Simulation summary

Formula  Symmetry  System  Theory  Computed band gap [eV]  experiment
monoclinic PdSiSe3  C2/m  uniaxial strain ε = -2% along [100]  GW (G₀W₀@r2SCAN)  1.94  -
orthorhombic BiSbO2Se  Cmmm  (001) in-plane biaxial strain of -2.25%, no out-of-plane cell relaxation  HSE06  0.37  -
Ti2ZrMoS8  P2/m  -2.25% uniaxial strain along [100]  HSE06  0.00  -
monoclinic Y2C3N6  C2/m  biaxially strained by +1.2% in the (001) plane  GGA-PBEsol  2.40  -
β-MgMoO4  C2/m  -  GGA-PBEsol  3.68  optical gap = 4.97 eV (the energy at which the edge's Urbach tails converge, from 100 to 500 K, by optical absorption, on a single crystal)
tetragonal Na2CsOCl  P4/mbm  -  LDA  0.68  -
Bi  Pnma  started as P21/m  GGA-PBEsol  0.00  Bi (phase not stated): band gap = 0.8 eV (monolayer, planar honeycomb bonded to SiC(0001), topologically nontrivial gap)
trigonal Mo2NbTiN4  P-3m1  at the lattice parameters of HfNbMo2N4  GGA-PBEsol  0.00  -
C3H20N4Se10  Fmm2  -  LDA  1.22  -
monoclinic MnBaSb2O8  C2/m  all spins aligned parallel  r²SCAN  1.64  -
orthorhombic Hg2Cd3Se4Te  Imm2  -  LDA  0.00  -
monoclinic PbIn2Cl2Br2  C2/m  biaxially strained by -1.2% in the (001) plane  HSE06  2.28  -
Sc2BiSbTe6  Cm  -  HSE06+D3(BJ)  1.01  -
tetragonal PtCoLaSi2  P4/nmm  -  r²SCAN  0.00  -
rock-salt InN  -  -  HSE06  1.05  InN (phase not stated): band gap = 0.7 eV (typical value)
monoclinic Sc6Te2S  C2/m  -  LDA  0.00  -